Computed values

Q: What does DFT-HSE06 give for tetragonal CoPt3 (P4/nmm) (remark: doubtful)?
A: The largest spin moment on one atom is 2.267 μB.
Measurements on CoPt3 (Pm-3m) find an ordered moment of 1.64 μB (for Co, polarized neutron diffraction).

Q: What does HSE12s give for trigonal VZr3S7Se (P3m1)?
A: The largest spin moment on one atom is 1.305 μB.

Q: What does DFT-HSE06 give for monoclinic Cs2PuO2F4 (C2/m)?
A: The largest spin moment on one atom is 2.258 μB.

Q: What does DFT-r2SCAN give for cubic K2NaFeBr6 (Fm-3m) (remark: not the ground state)?
A: The largest spin moment on one atom is 3.999 μB.